Simulation summary

* BN (boron nitride) [F-43m, No. 216], -1.6% biaxial strain in the (001) plane: GGA-PBE (remark: without LO-TO splitting) top zone-centre optical mode 1063 cm⁻¹; vs measured: unstrained BN (F-43m): highest zone-centre phonon = 1054 cm⁻¹
* Mo1 Pt1 Ti2 [Fm-3m, No. 225]: rev-vdW-DF2 min. optical phonon freq. at Γ (imag. as negative) 182.3 cm⁻¹